First-principles data

Crystal; Space group; Case; Functional; Remark; Result; observed
KLiH2S2; P-4m2, No. 115; at 8 GPa; HSE06@PBE; -; theoretical band gap 3.48 eV; -
LiSbO2; P3m1, No. 156; at 2 GPa; PBE+D3(BJ); doubtful; mean electron effective mass 1.68 electron masses; -
YNbO4; P2/c, No. 13; -2% biaxial strain in the (010) plane; DFT (PBEsol); -; volume 11.8 Å³ per atom; unstrained YNbO4 (C2/c): volume 12.36 Å³/atom (diffraction)
3C-SiC; F-43m; -1% uniaxial strain along [001]; DFT (PBE); -; "hole mass (harmonic mean over directions) 0.490 m_e; energy relative to the unstrained cell 1.058 meV/atom; uniaxial stress, positive in tension -3.152 GPa"; unstrained SiC (3C, F-43m): hole mass 0.45 m_e